Computed values

Formula  Space group  System  Functional  Atomic volume [A^3/atom]  expt.
WMoP2Sb2  Cm  -  r²SCAN  17.9  -
PtAg  #166  at 2.5 GPa  GGA-PBEsol  15.4  -
SO2  #41  -  rev-vdW-DF2  17.3  volume 18.45 Å³/atom (143 K, diffraction)
Sr2ScRuO6  C2/m  -  MACE-MPA-0 (machine-learned potential)  13.1  -